Simulation summary

| compound | symmetry | case | method | remark | result | measured |
|---|---|---|---|---|---|---|
| Ba2ZrPdO6 | Fm-3m | - | HSE06 | - | calculated band-gap energy 2.90 eV | - |
| hexagonal vanadium disilicide | - | - | HSE06 | - | ΔH_f -0.54 eV per atom | formation enthalpy = -112.4 kJ/mol, or -0.3883 eV/atom (powder, high-temperature calorimetry) |
| TiMo3 | P4/mmm | - | vdW-DF2 | - | electronic density of states near the Fermi level (within about 0.2 eV) 0.891 states/eV per atom; Fermi velocity averaged over the Fermi surface 5.031 10⁵ m/s | - |
| CaZr2SeO8 | Cmmm | - | r2SCAN | - | average electron effective mass 0.75 mₑ | - |
| Cd6MgSe3Te4 | R3m | - | LDA | doubtful: it includes the strain energy of another functional's geometry | ΔH_f -0.48 eV per atom | - |
| Ca2PtB | R3m | - | mBEEF | doubtful | Fermi velocity averaged over the Fermi surface 3.631 10⁵ m/s | - |
| bismuthinite (Bi2S3) | Pnma | +0.75% biaxial strain in the (100) plane | HSE06+D3(BJ) | - | average volume per atom 23.8 Å3/atom | unstrained Bi2S3 (Pnma): volume = 25.35 Å³/atom (diffraction) |
| BaIn2O4 | Fd-3m | at 4.5 GPa | PBEsol | - | frequency of the lowest Γ-point optical mode (negative values denote imaginary frequencies) 91.06 cm-1; mean clamped-ion dielectric constant 4.383; static refractive index n(0) averaged over directions 2.093; optical anisotropy Δn (n_e − n_o) 0.000 | - |